Computed values

| Crystal | Symmetry | Case | Theory | Remark | Result | experiment |
|---|---|---|---|---|---|---|
| AlYO$_3$ | Imma | - | PBEsol+D3(BJ)-ATM | - | theoretical minimum vertical band gap 4.360 eV | - |
| GdCa$_4$B$_3$O$_{10}$ | Cm | - | PBE+U | - | maximum local spin moment 6.840 μ_B | - |
| GeSiC$_2$ | P3m1 | P3m1-type order, 12% pairs of dissimilar atoms | LDA | doubtful: it includes the strain energy of another functional's geometry | configurational energy relative to the ordered P3m1 structure containing 25% unlike pairs 0.479 meV per atom | - |
| ZnCuO$_2$ | P3m1 | P = 12 GPa | PBEsol | - | crystal density 6.251 g/cc; mean NN distance 1.896 Å; minimum nearest-neighbour distance for Cu 1.889 Å | - |
| VLi$_4$O$_4$ | I$\bar{4}$ | - | PBE | - | N(E) within ~0.2 eV of E$_F$ 0.461 states/eV per atom; spin polarisation of the electronic states near the Fermi level 99.82 %; maximum local spin moment 0.679 μ_B | - |
| WMoZrHf$_3$N$_6$ | R3 | biaxial ε$_∥$ = +1.2%, (0001) plane | r2SCAN | - | perpendicular strain ε$_⊥$ along the (0001) normal -0.738 % | - |
| MoV$_2$TaCN$_3$ | P3m1 | biaxial ε$_∥$ = -1.2%, (0001) plane | PBE | - | atomic volume 9.6 A^3/atom | - |
| CdMn2ZnTe4 | R3m | +1.6% uniaxial strain along [11-20] | PW91 | doubtful | CBM effective mass 0.79 m0 | - |
| HgCd$_2$S$_3$ | P3m1 | - | PBEsol | - | C$_{33}$ 94.61 GPa; C$_{44}$ 14.71 GPa; Poisson's ratio (Voigt–Reuss–Hill average) 0.373; longitudinal acoustic velocity (polycrystalline average) 3.818 km s⁻¹; transverse wave speed c$_T$ in a polycrystalline solid 1.720 km s⁻¹; elastic Debye temperature θ$_D$ 197.3 K | - |
| Ti5C2N3 | R-3m | - | PET-MAD-S 1.6 (machine-learned potential) | - | atomic volume 9.8 A^3/atom | - |
| Mo$_2$GdKO$_6$ | P4/mmm | - | PBE | - | atomic volume 12.5 A^3/atom | - |
| CrZnF$_6$ | R$\bar{3}$ | at the lattice parameters of ZnPtF$_6$ | PBEsol | - | net magnetization 0.25 μ_B/atom | - |
| hexagonal BN | - | uniaxial strain ∥ [1$\bar{1}$00]: +3% | LDA | - | atomic volume 8.8 A^3/atom | unstrained BN (P63/mmc): volume = 9.04 Å³/atom (diffraction) |
| α-PbO | - | - | HSE06@PBE | - | theoretical band gap 2.03 eV | band gap = 1.92 eV (α-PbO litharge, tetragonal) |
| NiLiP$_2$O$_7$ | C2 | - | PBEsol | - | N(E) within ~0.4 eV of E$_F$ 0.251 states/eV per atom; spin polarisation of the electronic states near the Fermi level 44.79 %; maximum local spin moment 0.824 μ_B | - |
| W$_3$GeSi$_5$ | Cm | - | rSCAN | doubtful: it includes the strain energy of another functional's geometry | formation energy per atom -0.21 eV per atom | - |